DFT results

formula	symmetry	theory	remark	volume [Å3/atom]	observed
InAl3P2As2	Cm	PBEsol	-	22.8	-
Sr4Si3GeF4	Pm	r²SCAN	-	20.3	-
HfLi2Na2O4	#2	r²SCAN	-	11.8	-
MoSi2Ta2Zr	#42	PET-OMAD-S (machine-learned potential)	-	16.1	-
CGe5Si8Sn2	#6	r²SCAN	-	21.1	-
S3Sc2	#15	PBEsol	-	20.5	-
GaIr2SiSr2	#99	vdW-DF-cx	-	22.3	-
Ti2TaNb3	P-1	PET-OMat-S (machine-learned potential)	-	17.9	-
N2ScTi2	#71	PBEsol	-	12.1	-
GeO4Sn	#12	r²SCAN	-	13.2	-
Ta3TiMo5	Cm	EAM (force field)	-	16.5	-
BaO6SnSrTi	#216	PBEsol	-	12.9	-
MgSe4SiTl2	#121	HSE06	-	27.2	-
2H-Si	-	PET-OMat-S (machine-learned potential)	-	20.4	Si (Fd-3m): volume 20.02 Å³/atom (diffraction)
CuIr4	#87	PBEsol	-	13.6	-
Pd3Si4	#12	MACE-MPA-0 (machine-learned potential)	-	16.0	-
HfZrIr6Ge8	Cm	PBEsol	-	16.4	-
Ge2HfNi	#129	PBEsol	-	15.5	-
CaZnIn2N2	Imma	r²SCAN	-	16.8	-
Al2Co2Cu	#139	PBEsol	-	11.8	-
Al3InP2Sb2	#5	PET-OMAD-S (machine-learned potential)	-	25.5	-
MgMnCu2S4	I-42m	PET-OMat-S (machine-learned potential)	-	19.3	-
Al7Ta6	#166	PBEsol	-	15.9	-
GeO6Si2	#21	r²SCAN	-	14.5	-
Pd8Si2P	C2/m	r²SCAN	-	14.3	-
Ni5RuTa2	#65	N12	-	12.4	-
Ba4Bi7Sb	P2/m	MACE-MPA-0 (machine-learned potential)	-	36.8	-
AlGa3Ge4Se4	#6	rVV10	-	25.4	-
Al3InN8Si2Zn2	#5	PBEsol	doubtful: it relaxed to a cell whose proportions differ from the given one's by over 8%	10.9	-
AsCd4ISe2	#82	HSE06	-	31.3	-
Hf2Te8TiW	#12	r²SCAN+rVV10	-	28.3	-
Hf4Zr2FeAs2	Amm2	mBEEF	-	18.3	-